Calculated properties

BiAsSe2Te, isolated sheet / HSE06@PBE / theoretical direct band gap: 1.645 eV
Sc2Ge2Te5 in P-3m1 / vdW-DF-cx / theoretical direct band gap: 0.759 eV
HZO in Pc / HSE06 / theoretical direct band gap: 5.958 eV
Ga2ScN3 in P6_3mc, +1.6% axial strain in the [11-20] direction / PBE / theoretical direct band gap: 1.987 eV
MgSnO2 in Imma, -3.6% uniaxial strain along [010], other dimensions held / HSE06@PBE / theoretical direct band gap: 2.250 eV
CuGaW2O8 in C2/c, at the lattice parameters of CuInW2O8 / B3LYP / theoretical direct band gap: 2.077 eV
MoSSe in P-6m2 / PBE+D3(BJ) / theoretical direct band gap: 0.884 eV
WMoS4 in P-6m2, biaxial ε∥ = -3%, (0001) plane / LDA / theoretical direct band gap: 1.919 eV; vs experiment: unstrained WMoS4 (alloy, P63/mmc): smallest direct gap 1.92 eV (80 K, reflectance)